Computed values

| Compound | Symmetry | Method | Bulk modulus B [GPa] | experiment |
|---|---|---|---|---|
| tetragonal yttrium nickel carbide YNiC | P4$_2$/mmc | r²SCAN | 144 | - |
| rhombohedral BaTiO3 | R3m | r²SCAN | 115 | bulk modulus = 124 GPa (rhombohedral perovskite, 175 K, high-pressure neutron powder diffraction) |
| orthorhombic Ag$_2$GeS$_2$Te | Imm2 | r²SCAN | 52 | - |
| DyGaO3 | Pnma | r2SCAN+U | 205 | - |
| monoclinic As$_2$BK$_3$ | C2/c | r²SCAN | 19 | - |
| Magnéli phase O$_9$V$_5$ | - | r2SCAN+U | 194 | - |
| melilite-type Be$_2$Gd$_2$GeO$_7$ | - | r²SCAN | 163 | - |
| trigonal magnesium zinc oxide MgZnO$_2$ | P3m1 | r²SCAN | 137 | - |
| orthorhombic strontium calcium aluminum oxide SrCaAl$_4$O$_8$ | Imm2 | r²SCAN | 97 | - |
| orthorhombic titanium selenide TiSe$_5$ | Cmcm | r²SCAN | 23 | - |
| CsK2PrSb2O6 | P-3m1 | r2SCAN+rVV10 | 37 | - |
| monoclinic strontium yttrium fluoride SrY$_2$F$_8$ | C2/m | r²SCAN | 90 | - |